Simulation summary

Calculations on La5Si3 (No. 140) with SCAN yield a net magnetic moment of 0.14 μB/atom.

With revPBE, we obtain for filled skutterudite Ru4EuSb12 a net magnetic moment of 0.38 μB/atom. As measured, it has a saturation moment per atom of 0.4294 μB (1.8 K, magnetisation).

Calculations on cerium monosilicide (CeSi) (No. 62) with LDA yield a net magnetic moment of 0.14 μB/atom. Experiment gives CeSi (Pnma) a saturation moment per atom of 0.875 μB (orthorhombic FeB-type, single crystal).

With PBE+D3, we obtain for Pb3Y5 (No. 193) a net magnetic moment of 0.00 μB/atom.

With r2SCANh, we obtain for rhombohedral trinickel disulfide a net magnetic moment of 0.00 μB/atom.

Calculations on C15 Rh2La with r2SCAN+D3 yield a net magnetic moment of 0.00 μB/atom.

Calculations on full-Heusler TiCo2Si with r2SCAN+D4 yield a net magnetic moment of 0.50 μB/atom. When it is measured, the saturation moment per atom is 0.49 μB (L2_1).

Calculations on cerium vanadate (CeVO4) (No. 141) with PBE+U yield a net magnetic moment of 0.17 μB/atom.

Calculations on tungsten tetrachloride (WCl4) (No. 12) with PBE yield a net magnetic moment of 0.00 μB/atom.

Calculations on In3Ce (No. 221) with rVV10 (remark: in its own antiferromagnetic order) yield a net magnetic moment of 0.00 μB/atom.

With optB88-vdW, we obtain for InGdBa2Se5 (No. 36) (remark: in its own antiferromagnetic order) a net magnetic moment of 0.00 μB/atom.

Calculations on CsCl-type RuZr with LAK yield a net magnetic moment of 0.00 μB/atom.